First-principles data

Ti$_3$NbSi$_2$Ge$_2$ (space group Pmmm) was studied in DFT (PBE), where its electronic density of states near the Fermi level (within about 0.2 eV) equals 0.612 states/eV per atom.
3R-AgAlO$_2$ was studied in DFT (PBE), where its cell volume per atom equals 10.8 Å³/atom. When AgAlO2 (P63/mmc) is measured, the volume is 11.09 Å³/atom (diffraction).
Within GW (G0W0 from LDA), cubic RbCdCl$_3$ (on the lattice of CsCdCl3) is found to have a calculated VBM–CBM gap of 3.58 eV.
orthorhombic ZnSiN2 (space group Pna21) (at 5 GPa) was studied in PBE0@PBE, where its calculated VBM–CBM gap equals 5.83 eV.
Within CHGNet 0.3.0 (machine-learned potential), Heusler FeCo$_2$Ge (space group Fm$\bar{3}$m) (at 2.5 GPa) is found to have a cell volume per atom of 11.6 Å³/atom.
Na$_2$MnTlF$_7$ (space group Ima2) was studied in PBE+U, where its unit cell dimension a equals 11.06 Å, its b lattice parameter equals 7.835 Å and its unit cell dimension c equals 7.823 Å.
Within DFT (PBEsol), CsCdCl$_3$ (space group R3m) (on the lattice of CsGeCl3) is found to have an ε(0) of 14.3.
CuAsPCl (space group P3m1) (on the lattice of CuSbPCl) was studied in PBE+D3(BJ) (remark: without LO-TO splitting), where its highest-frequency Γ mode without LO–TO splitting equals 324 cm-1.